DFT results

| Crystal | Symmetry | lab value | Functional | Volume [Å^3/atom] |
|---|---|---|---|---|
| hexagonal TaGe<sub>2</sub> (tantalum germanide) | P6<sub>2</sub>22, no. 180 | volume 15.79 Å³/atom (diffraction) | PBEsol | 16 |
| rhombohedral ZrS<sub>2</sub> (zirconium sulfide) | R-3m, no. 166 | - | r²SCAN+D3(BJ) | 23 |
| trigonal MgCd<sub>3</sub>Zn<sub>2</sub>S<sub>6</sub> (magnesium cadmium zinc sulfide) | P31m, no. 157 | - | r2SCAN | 23 |
| tetragonal ordered Hf<sub>0.5</sub>Ti<sub>1.5</sub>Pt<sub>9</sub>In | I4mm, no. 107 | - | PET-OMAD-S (machine-learned potential) | 15 |